When V2AlC MAX phase (space group P63/mmc) is calculated with r²SCAN, the resistivity from phonons at 300 K (in the basal plane) is 14.45 μΩ cm, the resistivity from phonons at 300 K (along c) is 64.03 μΩ cm, the electron-phonon coupling constant λ is 0.358 and the electrons' mean free path at 300 K is 6.749 nm. As measured, V2AlC (P63/mmc) has a resistivity of 25 μΩ cm (300 K) and a resistivity of 25 μΩ cm (211 MAX phase, 300 K).
We ran PBE on Ge2HfNb (space group P4/mmm) and found that its density of states within about 0.2 eV of the Fermi level is 0.620 states/eV per atom and its mean Fermi velocity is 4.034 10⁵ m/s.
We ran LDA on CsNa3I4 (space group Pm-3m) and found that its bulk modulus is 17 GPa.
We ran PBEsol on O3Sr4Te (space group Pm-3m) and found that its energy of formation is -1.97 eV per atom.
When Ag3CuO2 (space group R-3m) is calculated with RPBE (remark: doubtful: it includes the strain energy of another functional's geometry), the energy of mixing from Cu2O and Ag2O in the Pn-3m structure is -6.656 meV/atom.
When Cd3S2Se (space group I-4m2) is calculated with PBE0@PBE, the calculated band gap is 2.48 eV.
We ran WC on LiPd2Si (space group Fm-3m) and found that its density of states within about 0.2 eV of the Fermi level is 0.419 states/eV per atom and its mean Fermi velocity is 7.631 10⁵ m/s.
We ran PBEsol on Be2C (space group Fm-3m) (+1.6% [111] uniaxial strain, lateral dimensions fixed) and found that its mean distance to the nearest neighbour is 1.869 Å, its shortest distance from C to its first shell of neighbours is 1.869 Å and its longest distance from C to its first shell of neighbours is 1.899 Å.
When NTi (+0.8% uniaxial strain parallel to [111]) is calculated with optB88-vdW, the resistivity times mean free path, ρλ (in the basal plane) is 6.034 10⁻¹⁶ Ω m², the resistivity times mean free path, ρλ (along c) is 6.247 10⁻¹⁶ Ω m², the energy relative to the unstrained cell is 0.681 meV/atom and the uniaxial stress, positive in tension is 3.190 GPa.
We ran PET-OMAD-S (machine-learned potential) on HfN2Ti (space group P4/mmm) and found that its volume is 10.4 Å³ per atom.
We ran PET-OMAD-S (machine-learned potential) on CuInTe2 (space group I-42d) (at a pressure of 1.5 GPa) and found that its volume is 28.9 Å³ per atom. Measurements on CuInTe2 (I-42d) at ambient pressure find a volume of 29.33 Å³/atom (diffraction).
We ran LDA on Al2CuRh (space group P4/mmm) and found that its energy of formation is -0.67 eV per atom.
When O3-type CoNaO2 (at a pressure of 2.5 GPa) is calculated with GLLB-SC, the calculated band gap is 2.53 eV.
When AlAs2B (space group P-4m2) is calculated with PBE, the volume is 18.5 Å³ per atom.
We ran r²SCAN on CsCl-type MgTl and found that its volume is 24.0 Å³ per atom. Experiment gives it a volume of 23.88 Å³/atom (diffraction).
We ran PBE on B1 BrK (at a pressure of 3 GPa) and found that its bulk modulus is 27 GPa. When BrK (Fm-3m) at ambient pressure is measured, the bulk modulus is 15 GPa (adiabatic).
We ran r²SCAN on TiZrN2 (space group P-6m2) and found that its density of states within about 0.2 eV of the Fermi level is 0.277 states/eV per atom, its Drude plasma energy (mean over directions) is 4.369 eV, its Drude plasma energy (in the basal plane) is 3.388 eV, its Drude plasma energy (along c) is 5.857 eV, its resistivity times mean free path, ρλ (mean over directions) is 14.61 10⁻¹⁶ Ω m² and its resistivity times mean free path, ρλ (in the basal plane) is 24.27 10⁻¹⁶ Ω m².
We ran PET-OMAD-S (machine-learned potential) on Si2GeSn (space group Pmm2) and found that its volume is 23.9 Å³ per atom.
When Cu (-2.4% biaxial strain parallel to (001), zero out-of-plane strain) is calculated with r²SCAN, the resistivity at 300 K is 1.5 μΩ cm. In experiments on unstrained Cu (Fm-3m), the resistivity is 1.67 μΩ cm (pure copper).
We ran PET-OMAD-S (machine-learned potential) on AuSbSr (space group P63/mmc) (remark: without LO-TO splitting) and found that its top optical phonon is 156 cm⁻¹.
We ran r²SCAN on O2Os (space group P42/mnm) (under biaxial strain of -1.5% in the (110) plane) and found that its density of states within about 0.2 eV of the Fermi level is 0.388 states/eV per atom, its Drude plasma energy (mean over directions) is 3.529 eV, its resistivity times mean free path, ρλ (mean over directions) is 16.09 10⁻¹⁶ Ω m², its energy relative to the unstrained cell is 12.41 meV/atom and its mean in-plane stress, positive in tension is -12.86 GPa.
We ran LDA on L12 Al3Ti and found that its density of states within about 0.4 eV of the Fermi level is 0.540 states/eV per atom.
We ran PBEsol on C15 Mo2Zr (under biaxial strain of +2.4% in the (001) plane) and found that its volume is 18.1 Å³ per atom. When unstrained Mo2Zr (Fd-3m) is measured, the volume is 17.92 Å³/atom (diffraction).
We ran LAK on KNaCl2 (space group P4/mmm) (remark: doubtful: it includes the strain energy of another functional's geometry) and found that its energy of mixing from NaCl and KCl in the Fm-3m structure is 60.16 meV/atom.